Crystal  Space group  lab value  Method  Enthalpy of formation [eV atom⁻¹]
Si₃B₄O₁₂  P1  -  r²SCAN+rVV10  -2.75
IrSbS₃  Pnma  -  r2SCAN meta-GGA  -0.43
MgAg3  R-3m  -  r2SCAN meta-GGA  -0.13
CoS  F-43m  CoS (P63/mmc): formation enthalpy = -82.8 kJ/mol  r2SCAN meta-GGA  -0.51
Li₂CuTiO₄  C2/m  -  r²SCAN+U  -2.30
Sn₁₇Ge₂  P1  -  HSEsol  0.13
Os2GeP2S  Pm  -  HSE06 hybrid DFT  -0.51
HfW₂N₄  Pmc2₁  -  r2SCAN meta-GGA  -1.09
anti-Ruddlesden-Popper Ba₄Bi₂O  -  -  r²SCAN+rVV10  -1.73
Hg₃As₂S₆  P-3  -  r²SCAN+rVV10  -0.13
BP  P6₃mc  BP (F-43m): formation enthalpy = -115 kJ/mol (give or take 0.024, from β-rhombohedral boron and white phosphorus, at 298 K, by fluorine combustion calorimetry)  r²SCAN+rVV10  -0.49
Cs₂BiSb  P2₁/c  -  r2SCAN meta-GGA  -0.57
Li₇I₆Br  R3  -  r2SCAN meta-GGA  -1.44
Sm₆MoO₁₂  R-3  -  r2SCAN meta-GGA  -3.46
V₃NiB₅  Cmcm  -  r2SCAN meta-GGA  -0.72
Ra₂ErPaO₆  C2/m  -  r²SCAN+rVV10  -3.67